B3 AlAs was studied in PBEsol+D3(BJ), where its mean atomic volume equals 23 Å^3/atom. Experimentally, it has a volume of 22.67 Å³/atom (diffraction).

Mn (Im-3m) was studied in r2SCAN meta-GGA (remark: not the ground state), where its density of states N(E) averaged over approximately EF ± 0.2 eV equals 1.875 states/eV per atom, its average vF equals 2.402 10⁵ m/s, its spin polarization near the Fermi level equals 78.60 % and its maximum atom-resolved spin moment equals 1.175 μB. As measured, Mn (α, I-43m) has an ordered moment of 1.83 μB (for Mn, site II, noncollinear antiferromagnetic state, Freeman-Watson form factor, neutron diffraction).

LaIn3 (Pm-3m) was studied in DFT (PBE), where its density of states N(E) averaged over approximately EF ± 0.2 eV equals 0.526 states/eV per atom, its G_VRH equals 27.79 GPa, its modulus of elasticity (Hill average) equals 70.32 GPa, its elastic constant C11 equals 82.98 GPa, its elastic constant C12 equals 33.36 GPa and its elastic constant C44 equals 29.98 GPa.

HfTi3N4 (Cmmm, #65) (+1% biaxial strain in the (100) plane) was studied in r2SCAN meta-GGA, where its maximum first-shell Ti–neighbour separation r_max equals 2.182 Å and its out-of-plane strain ε⊥ for the (100) orientation equals -0.597 %.

Within DFT (PBE), Sn2ScTaO6 (Fm-3m, #225) (at 10 GPa) is found to have a mean atomic volume of 13 Å^3/atom.

Co2RuSi6 (Immm) was studied in DFT (PBE), where its density of states N(E) averaged over approximately EF ± 0.2 eV equals 0.470 states/eV per atom.

Within PET-MAD-S 1.6 (machine-learned potential), VNbCP (P-6m2) is found to have an elastic constant C44 of 189.4 GPa.

LuNi4Sn (F-43m, #216) was studied in DFT (PBEsol), where its a equals 6.892 Å, its mass per unit volume equals 10.72 g/cm³, its mean nearest-neighbour distance equals 2.574 Å, its shortest Ni–neighbor distance in the first coordination shell equals 2.432 Å and its maximum first-shell Ni–neighbour separation r_max equals 2.441 Å. Measurements on it find a = 6.981 Å (diffraction).

Within PW91, RuCo (R-3m) (remark: not the ground state) is found to have a magnetization M of 0.5 Bohr magnetons per atom.

tetragonal SrRuO3 (I4/mcm, #140) (-0.8% biaxial strain in the (001) plane) was studied in DFT (PBE), where its magnetization M equals 0.4 Bohr magnetons per atom. When unstrained SrRuO3 (orthorhombic perovskite, Pnma) is measured, the saturation moment per atom is 0.28 μB.

Li2CoCl4 (Cmmm, #65) was studied in r2SCAN meta-GGA, where its maximum atom-resolved spin moment equals 2.546 μB. In experiments on it, the ordered moment is 2.1 μB (for Co, 1.5 K, zero-field neutron powder diffraction).

AgCuSn2 (P-6m2, #187) was studied in DFT (PBE), where its mean atomic volume equals 22 Å^3/atom.

Within MACE-MPA-0 (machine-learned potential), La2PbSiO6 (I4/m, #87) is found to have a frequency of the lowest Γ-point optical mode (negative values denote imaginary frequencies) of -160.1 cm-1.

Within DFT (PBEsol), SnSi3C4 (P-43m, #215) (-0.5% biaxial strain in the (111) plane) is found to have a calculated direct gap Eg,dir of 1.746 eV.

Within DFT-LDA, SnSiO4 (Pc, #7) (-1% biaxial strain in the (001) plane) (remark: doubtful) is found to have a mh* (harmonic average over directions) of 2.350 m_0.

Within DFT (PBEsol), Pb4SSeTe2 (Pmm2, #25) (remark: doubtful: the result may have an error that comes from the set-up or the analysis) is found to have a conduction-band effective mass of 0.14 m_0.

Within PET-OMAD-S (machine-learned potential), Al3P2As (P3m1) is found to have a frequency of the lowest Γ-point optical mode (negative values denote imaginary frequencies) of 70.89 cm-1.

Li2SrTa2O7 (I4/mmm) (+2.4% biaxial strain in the (001) plane) was studied in DFT (PBE), where its mean atomic volume equals 12 Å^3/atom. In the lab, unstrained Li2SrTa2O7 (I4/mmm) shows a volume of 11.83 Å³/atom (diffraction).

SnGe3Se4 (Pm) was studied in rev-vdW-DF2, where its conduction-band effective mass equals 0.22 m_0.

L12 YPt3 was studied in r2SCAN+rVV10 (remark: without LO-TO splitting), where its highest phonon wavenumber at q = 0 (without LO–TO splitting) equals 202 cm-1.

Within DFT-LDA, BaCaHfTiO6 (I-4, #82) (at 10 GPa) is found to have a calculated E_gap of 2.9 eV.

Within DFT (PBE), 2H-BaMnO3 (P6_3/mmc, #194) (spins ferromagnetic) (remark: doubtful: it includes the strain energy of another functional's geometry) is found to have an E_f of -2.3 eV/atom.

Within PBE+D3(BJ), Ga4Se3S (P3m1, #156) is found to have an E_f of -0.6 eV/atom.

PdPb2 (I4/mcm, #140) (-1.5% uniaxial strain along [001]) was studied in DFT (PBEsol), where its calculated E_gap equals 0.0 eV. In the lab, unstrained PdPb2 (C16, I4/mcm) shows a band gap of 0 eV (a metal, no gap).

Within GFN1-xTB (tight binding), TaW2MoSe8 (P3m1, #156) is found to have a mean atomic volume of 19 Å^3/atom.

Li6ZnCl8 (Fm-3m, #225) was studied in DFT-LDA, where its calculated direct gap Eg,dir equals 4.289 eV.

Ge2N2O (Cmc21) (+1% uniaxial strain along [010]) was studied in DFT (PBEsol), where its strain energy Es equals 0.434 meV per atom and its σ (uniaxial, tension positive) equals 1.322 GPa.

In2GaAlO6 (P-6m2) (+0.8% uniaxial strain along [0001]) was studied in PBEsol+D3(BJ) (remark: doubtful), where its mh* (harmonic average over directions) equals 1.892 m_0.

Cu2SnGeO4 (P-3m1, #164) was studied in MACE-MPA-0 (machine-learned potential), where its elastic constant C44 equals 19.90 GPa.

Sb2S2Te (I4/mmm) was studied in DFT (PBE), where its mean atomic volume equals 26 Å^3/atom.

Within r2SCAN meta-GGA, an isolated sheet of NbOSe is found to have a density of states N(E) averaged over approximately EF ± 0.2 eV of 1.176 states/eV per atom.

CrTiHfN3 (Imm2) was studied in DFT (PBEsol), where its a equals 3.039 Å, its unit-cell edge length b equals 4.317 Å, its c lattice constant equals 9.006 Å, its mass per unit volume equals 9.006 g/cm³, its mean nearest-neighbour distance equals 2.090 Å and its shortest Hf–neighbor distance in the first coordination shell equals 2.155 Å.